Simulation summary

Q: What does MACE-MPA-0 (machine-learned potential) give for AlSc2N3 (P-3m1)?
A: The bulk modulus is 214 GPa.

Q: What does DFT-PBE give for V (Im-3m) (at 10 GPa)?
A: The density of states within about 0.2 eV of the Fermi level is 1.692 states/eV per atom and the mean Fermi velocity is 4.137 10⁵ m/s.

Q: What does PET-OMAD-S (machine-learned potential) give for InGaN2 (P-4m2) (remark: without LO-TO splitting)?
A: The highest zone-center phonon is 607 cm⁻¹.

Task: estimate the SCAN result for HfTiS4 (P21/m).
Answer: electron effective mass 0.51 electron masses

Q: What does DFT-PBE give for MnTaN2 (P-6m2, No. 187) (remark: not the ground state)?
A: The lattice constant a is 2.912 Å, the lattice constant c is 5.442 Å, the density is 10.96 g/cm³ and the mean distance to the nearest neighbour is 2.157 Å.

Q: What does PET-OMAD-S (machine-learned potential) give for ZrMoC2 (R-3m, No. 166)?
A: The volume is 11.3 Å³ per atom.

Task: estimate the DFT-PBE result for ScMnSi (P-62m, No. 189) (FM ordering).
Answer: density of states within about 0.4 eV of the Fermi level 0.624 states/eV per atom, spin polarisation near the Fermi level -23.49 % and largest spin moment on one atom 2.224 μB

Q: What does DFT-PBEsol give for β-Fe2PO5 (-1% equibiaxial strain in (001))?
A: The strain normal to the (001) plane is 1.206 %.

Task: estimate the DFT-PBEsol result for LaB2C2 (P4/mbm) (+0.5% uniaxial strain along [110]).
Answer: lattice constant a 5.391 Å, lattice constant c 3.909 Å, density 5.396 g/cm³, mean distance to the nearest neighbour 1.789 Å, shortest distance from La to its first shell of neighbours 2.808 Å and longest distance from La to its first shell of neighbours 2.866 Å
Experimentally, unstrained LaB2C2 (P4/mbm) has a = 5.402, c = 3.959 Å (diffraction).

Task: estimate the DFT-PBEsol result for zinc-blende TiC (F-43m).
Answer: volume 12.9 Å³ per atom
Measurements on TiC (Fm-3m) find a volume of 10.13 Å³/atom (diffraction).

Task: estimate the DFT-PBEsol result for ordered KTa0.5Nb0.5O3 (P4mm, No. 99).
Answer: volume 12.7 Å³ per atom

Q: What does MACE-MPA-0 (machine-learned potential) give for ordered Ti0.5Hf0.5C (P4/mmm, No. 123) (remark: without LO-TO splitting)?
A: The highest zone-center phonon is 608 cm⁻¹.

Q: What does DFT (LDA) give for Mg3CuO4 (Pm-3m) (-1% biaxial strain in the (001) plane)?
A: The density of states within about 0.2 eV of the Fermi level is 0.167 states/eV per atom.

Q: What does DFT-PBE give for Zr2PbSiO8 (I-4)?
A: The electron effective mass is 0.84 electron masses.

Q: What does DFT-PBEsol give for EuAg3 (Fm-3m, No. 225)?
A: The density is 9.465 g/cm³, the mean distance to the nearest neighbour is 3.004 Å, the lattice constant a is 6.936 Å and the mean distance from the Ag site to its 8 nearest neighbours is 3.004 Å.

Q: What does PBE+D3 give for a sheet of Cd2ZnCl6 (+2.4% biaxial strain in its plane)?
A: The theoretical smallest direct gap is 3.925 eV.

Q: What does SevenNet-l3i5 (machine-learned potential) give for LiCu3 (I4/mmm, No. 139)?
A: The volume is 11.9 Å³ per atom.

Q: What does HSEsol give for BTiN2Cl (I-4m2, No. 119) (using the BZrN2Cl cell parameters)?
A: The theoretical band gap is 1.98 eV.

Task: estimate the optB88-vdW result for WMoS3Se (P3m1) (+2% biaxial strain in the (0001) plane).
Answer: electron effective mass 0.43 electron masses

Q: What does HSE06@PBE give for SiSe2 (I-42d)?
A: The theoretical band gap is 3.37 eV.
As measured, SiSe2 (phase not stated) has a band gap of 2.4 eV.

Task: estimate the LAK result for Ca2CoAg (P4/mmm, No. 123).
Answer: density of states within about 0.2 eV of the Fermi level 0.645 states/eV per atom, mean Fermi velocity 2.557 10⁵ m/s, spin polarisation near the Fermi level -64.67 % and largest spin moment on one atom 1.658 μB

Task: estimate the DFT-PBEsol result for a two-dimensional (2D) nanosheet of ZrSnSe4 (+2.4% in-plane uniaxial strain perpendicular to the shortest lattice vector).
Answer: transverse strain in the plane -0.430 %

Task: estimate the DFT-PBE result for cubic perovskite rubidium germanium iodide (pressure: 1.5 GPa).
Answer: volume 39.9 Å³ per atom
In experiments on RbGeI3 (Pm-3m) at ambient pressure, the volume is 43.07 Å³/atom (diffraction).

Q: What does MACE-MPA-0+D3(BJ) (machine-learned potential) give for lutetium pyrosilicate (Lu2Si2O7) (P21/m, No. 11)?
A: The formation energy is -3.49 eV per atom.